formula  symmetry  system  functional  formation energy [eV per atom]  measured
MoNb₂Hf  F4̄3m  -  DFT-r2SCAN  0.04  -
AgCuSe2  P21/c  -  DFT-r2SCAN  -0.08  -
Ag₃RbTe₂  P1̄  no spin  r2SCAN+rVV10  -0.45  -
Sn₁₈CuHf₃₆P₁₇  P3̄m1  -  DFT-r2SCAN  -0.85  -
PrPdIn  P-62m  -  DFT-r2SCAN  -0.86  -
In₃Au₃Pd₂  P6̄2m  -  r2SCAN+rVV10  -0.37  -
Hf₄N₅  I4/m  -  DFT-r2SCAN  -1.88  -
SmPO₄  P2₁/c  -  DFT-r2SCAN  -3.27  formation enthalpy -1966 kJ/mol (monazite, powder, 298.15 K, high temperature drop solution calorimetry)
Rh₈CoSr₇Te₈O₄₈  P1  -  DFT-r2SCAN  -1.52  -
PbGa₅Ba₅  P6̄m2  -  DFT-r2SCAN  -0.60  -
WYBaNaO₆  F4̄3m  -  DFT-r2SCAN  -2.94  -
Zn2FeCr3O8  R-3m  -  r2SCAN+U  -2.12  -